First-principles data

InGa3Sb2As2 (space group P3m1) was studied in PET-OMAD-S (machine-learned potential), where its modulus of rigidity (Hill average) equals 25.08 GPa, its Young's modulus (Voigt–Reuss–Hill average) equals 64.47 GPa, its C11 equals 80.54 GPa, its C12 equals 35.78 GPa, its C13 equals 27.37 GPa and its C33 equals 111.2 GPa. BaZrO$_{3}$ (space group Pm-3m, No. 221) (on the lattice of BaNpO3) was studied in PBEsol+U, where its modulus of rigidity (Hill average) equals 63.37 GPa, its Young's modulus (Voigt–Reuss–Hill average) equals 147.7 GPa, its C11 equals 146.7 GPa, its C12 equals 36.89 GPa and its C44 equals 69.74 GPa. Experiment gives unstrained BaZrO3 (Pm-3m) a shear modulus of 103 GPa and a Young's modulus of 243 GPa. Within PET-OMat-S (machine-learned potential), ordered Ta$_{1.5}$Nb$_{1.5}$W (space group Imm2, No. 44) is found to have a modulus of rigidity (Hill average) of 35.21 GPa, a Young's modulus (Voigt–Reuss–Hill average) of 99.79 GPa, a Poisson's ratio (Voigt–Reuss–Hill average) of 0.417, an isotropic aggregate V$_{P}$ of 4.209 km/s, a polycrystalline transverse sound velocity of 1.587 km/s and a Debye temperature (elastic) of 205.9 K. MgHg$_{5}$S$_{6}$ (space group C222, No. 21) was studied in DFT (PBEsol), where its modulus of rigidity (Hill average) equals 15.82 GPa, its Young's modulus (Voigt–Reuss–Hill average) equals 43.58 GPa, its Poisson's ratio (Voigt–Reuss–Hill average) equals 0.378, its isotropic aggregate V$_{P}$ equals 3.452 km/s, its polycrystalline transverse sound velocity equals 1.530 km/s and its Debye temperature (elastic) equals 175.9 K. ordered Mg$_{0.5}$Zn$_{0.5}$Se (space group P-6m2, No. 187) was studied in PBEsol+D3(BJ), where its modulus of rigidity (Hill average) equals 16.47 GPa, its Young's modulus (Voigt–Reuss–Hill average) equals 45.40 GPa, its C11 equals 89.45 GPa, its C12 equals 74.31 GPa, its C13 equals 36.33 GPa and its C33 equals 92.13 GPa. MnSiN$_{2}$ (space group P6$_{3}$/mmc, No. 194) was studied in HSE06 hybrid DFT (remark: not the ground state), where its modulus of rigidity (Hill average) equals 163.9 GPa, its Young's modulus (Voigt–Reuss–Hill average) equals 396.1 GPa, its C11 equals 350.7 GPa, its C12 equals 86.46 GPa, its C13 equals 131.6 GPa and its C33 equals 796.4 GPa. ordered Sn$_{0.5}$Si$_{6.5}$Pb (space group P-42m, No. 111) (on the lattice of SnGe2Si13) was studied in DFT (PBEsol), where its modulus of rigidity (Hill average) equals 41.83 GPa, its Young's modulus (Voigt–Reuss–Hill average) equals 110.7 GPa, its C11 equals 147.7 GPa, its C12 equals 82.87 GPa, its C13 equals 83.96 GPa and its C33 equals 144.8 GPa. Within PET-OMAD-S (machine-learned potential), AgZn$_{5}$ (space group F-43m, No. 216) is found to have a modulus of rigidity (Hill average) of 37.60 GPa, a Young's modulus (Voigt–Reuss–Hill average) of 99.26 GPa, a relative energy E$_{rel}$ (reference: P-62m structure) of 54.74 meV atom⁻¹, a Poisson's ratio (Voigt–Reuss–Hill average) of 0.320, an isotropic aggregate V$_{P}$ of 4.135 km/s and a polycrystalline transverse sound velocity of 2.127 km/s.